Rb4PbBr6 [R-3c], In_Pb center, 1 out of 4
functional: SevenNet-l3i5+D3(BJ) (machine-learned potential)
substitution energy: 0.32 eV

Cr5Al(010) surface [Cmmm], film thickness 12.1 Å
functional: optB86b-vdW
remark: doubtful
work function Φ: 4.97 eV

LaSF(11-20) surface [P-6m2], film thickness 12.3 Å
functional: vdW-DF-cx
calculated energy gap: 1.89 eV
expt.: bulk LaSF (P4/nmm): band gap 2.8 eV (optical absorption edge)

CdAl4P4Se [R3m]
functional: OFR2
calculated largest Eg near the Fermi energy: 1.621 eV
calculated energy separation between the highest filled and lowest empty states: 1.621 eV

ZrPtSSe3 [Pm], 2D sheet, 1-layer slab
functional: HSE06+D3
calculated energy gap: 1.34 eV

MnSn2SbO8 [Cmmm], Ga substituting for Sn, 1 in 4
functional: DFT (LDA)
electronic DOS in a window of about ±0.4 eV centered on the Fermi energy: 0.148 states/eV per atom
degree of spin polarisation around EF: 13.53 %
M_tot per cell: 6.573 μ_B
maximum local spin moment: 3.322 μ_B

YbZnSn, (11-20) film, about 9 Å thick, with Pb for the outermost Sn
functional: BEEF-vdW
electronic DOS in a window of about ±0.2 eV centered on the Fermi energy: 0.403 states/eV per atom

Ti4Zr2C5 [R-3m], neutral V_Ti center (site 1 of 2), cell size N_atoms = 33
functional: DFT-r2SCAN
electronic DOS in a window of about ±0.4 eV centered on the Fermi energy: 0.418 states/eV per atom

CdZn2SSe2 [I-4m2], (100) surface, 4.0 Å film
functional: HISS
electron affinity (EA): 3.06 eV

CeNbO4 [C2/c], (010) surface, 5.6 Å film
functional: DFT-PBEsol
mean distance to the closest neighbouring atom: 1.916 angstrom
extent of the slab's atomic coordinates along the surface normal: 4.712 angstrom
minimum interatomic distance: 1.827 angstrom

MgZrPdCu(110) surface [F-43m], film thickness 11.3 Å
functional: optB88-vdW
remark: doubtful: it includes the strain energy of another functional's geometry
surface energy σ: 1.49 J m⁻²

tolbachite (CuCl2) [C2/m], sheet, 1 layer
functional: rev-vdW-DF2
maximum local spin moment: 0.470 μ_B

EuCdPb [P6_3mc]
functional: MS-B86bl
electronic DOS in a window of about ±0.2 eV centered on the Fermi energy: 1.385 states/eV per atom
degree of spin polarisation around EF: 94.39 %
maximum local spin moment: 6.634 μ_B

CaSnO3 [R-3], Ir substituting for Sn, 1 in 8
functional: HLE17
M_tot per cell: 1 μ_B
maximum local spin moment: 0.658 μ_B

SnGeSSe3 [C2/m], neutral Se_Sn center, 24 atoms per supercell, pure elements as reference
functional: vdW-DF-cx
remark: doubtful: it includes the strain energy of another functional's geometry
defect formation enthalpy ΔHf: 1.80 eV

Y2PdGa2(010) surface [C2/m], film thickness 4.3 Å
functional: DFT-HSE06
remark: doubtful: it includes the strain energy of another functional's geometry
surface energy σ: 1.41 J m⁻²

AuCu [I4_1/amd]
functional: rev-vdW-DF2
remark: doubtful: it includes the strain energy of another functional's geometry
formation energy: -0.04 eV per atom
expt.: AuCu (P4/mmm): formation enthalpy -18 kJ/mol, or -0.0932 eV per atom (at 320 K, by liquid tin solution calorimetry)

Rh2Zn4GeSi [P-6m2], (11-20) surface, 10.2 Å film
functional: r²SCAN+SOC
work function Φ: 4.76 eV

Sc4Mo4B3C3 [P-1]
functional: DFT-r2SCAN
mean nearest-neighbour (NN) distance of boron for a coordination number of 2: 2.116 angstrom

Sc3In3Al2N8 [P3m1], Zn substituting for Al (site 2 of 2), 1 in 4
functional: DFT-HSE06
remark: doubtful: it includes the strain energy of another functional's geometry
substitution energy: 5.03 eV

YZr11 [P6/mmm], neutral V_Zr center (next to 11 Zr), cell size N_atoms = 36
functional: DFT-r2SCAN
electronic DOS in a window of about ±0.4 eV centered on the Fermi energy: 1.168 states/eV per atom

Be4CdTe5(100) surface [I-4m2], film thickness 6.1 Å
functional: DFT-r2SCAN
electron affinity (EA): 4.02 eV

CaIrGa3 [I4mm], neutral V_Ga center (8-fold site), 25 atoms per supercell, pure elements as reference
functional: PET-OMAD-S (machine-learned potential)
defect formation enthalpy ΔHf: 1.46 eV

Hf2TaTe6 [C2/m]
functional: r²SCAN+D3(BJ)
electronic DOS in a window of about ±0.2 eV centered on the Fermi energy: 0.414 states/eV per atom

Mg6PtGa2 [P31m], Sn_Mg center (13-fold site), 1 out of 36
functional: DFT-r2SCAN
remark: doubtful
substitution energy: 0.35 eV

Zr4AuAg [P4/mmm]
functional: optB86b-vdW
electronic DOS in a window of about ±0.2 eV centered on the Fermi energy: 0.614 states/eV per atom

Cs2CaZn2Se2S2 [C2/m]
functional: PBE0
mean atomic volume: 28.5 Å³/atom

MgTiAu4 [Cmmm]
functional: WC
electronic DOS in a window of about ±0.2 eV centered on the Fermi energy: 0.388 states/eV per atom

2H-TaSe2 [P63/mmc], N substituting for Se, 1 in 16
functional: r²SCAN+D3(BJ)
remark: doubtful: the cells may differ in a second way, such as a distortion that only some of them made, so their differences needn't come from the stated change
electronic DOS in a window of about ±0.4 eV centered on the Fermi energy: 0.580 states/eV per atom

In3NP2 [Cmc21], (110) surface, 3.8 Å film
functional: DFT-r2SCAN
calculated minimum direct band gap: 2.302 eV

Sc2IrBiO8 [Cmmm], neutral Bi_Sc center, cell size N_atoms = 24
functional: r²SCAN+D3(BJ)
remark: not the ground state; doubtful: the moment doesn't fit the electron count, so bands are partly filled on this k-mesh
M_tot per cell: 2.583 μ_B
maximum local spin moment: 0.743 μ_B

Ta6AuSb [P-4m2]
functional: DFT-PBEsol
electronic DOS in a window of about ±0.4 eV centered on the Fermi energy: 0.926 states/eV per atom